DFT-PBEsol run on TiO2 (P6222) finished: mean atomic volume = 20 Å^3/atom [expt.: TiO2 (P42/mnm): volume = 10.41 Å³/atom (diffraction)]
DFT-PBEsol run on MnBi, (10-10) film, about 11 Å thick finished: electronic DOS in a window of about ±0.2 eV centered on the Fermi energy = 0.517 states/eV per atom, DOS spin polarization near EF = -4.93 %, highest spin moment of any atom = 3.592 μB
SevenNet-l3i5 (machine-learned potential) run on B1 magnesium oxide finished: E_form = -2.7 eV per atom [expt.: formation enthalpy = -143.84 kcal/mol (fcc, 298 K)]
DFT (LDA) run on LiGaS₂ (lithium thiogallate) (P3m1, No. 156), (11-20) slab, thickness t = 11.4 Å finished: calculated min. direct gap = 1.522 eV [expt.: bulk LiGaS2 (orthorhombic Pna21): band gap = 4.15 eV (single crystal, optical absorption)]